{"formula": "Ti4BN2", "sg": "C2/m", "case": "(001) surface, slab: large", "xc": "RPBE", "adsorption energy of H by RPBE [eV]": -1.221}
{"formula": "Ba3MgSb2O9", "sg": "P63/mmc", "xc": "hybrid DFT (HSE06)", "volume [Å³/atom]": 14.3, "observed": "volume = 14.21 Å³/atom (diffraction)"}
{"formula": "Na2Zn2Se3 (sodium zinc selenide)", "sg": "C2/c, #15", "xc": "G0W0 with spin-orbit coupling", "calculated band gap [eV]": 3.14}
{"formula": "Ba2La2O5 (barium lanthanum oxide)", "sg": "Pbam, #55", "xc": "DFT (r2SCAN)", "net magnetic moment [μB/atom]": 0.00}
{"formula": "beta-Ga2Se3", "sg": "Cc, #9", "xc": "rev-vdW-DF2", "net magnetic moment [μB/atom]": 0.00}
{"formula": "Al2MgO4 spinel", "case": "vacant O site", "xc": "r2SCAN, against HSE06's band edges", "defect's donor level, below the conduction-band bottom [eV]": 3.03, "defect's deepest level, from the nearer band edge [eV]": 3.21}
{"formula": "AgAsPtS2", "sg": "Cmc21, #36", "case": "(150) surface", "xc": "r2SCAN+rVV10", "surface energy [J/m2]": 0.88}
{"formula": "Zn2HfO4", "sg": "C2/m", "case": "interstitial Ag", "xc": "r2SCAN, against HSE06's band edges", "defect's donor level, below the conduction-band bottom [eV]": 0.37, "defect's acceptor level, above the valence-band top [eV]": 4.18, "defect's deepest level, from the nearer band edge [eV]": 0.96}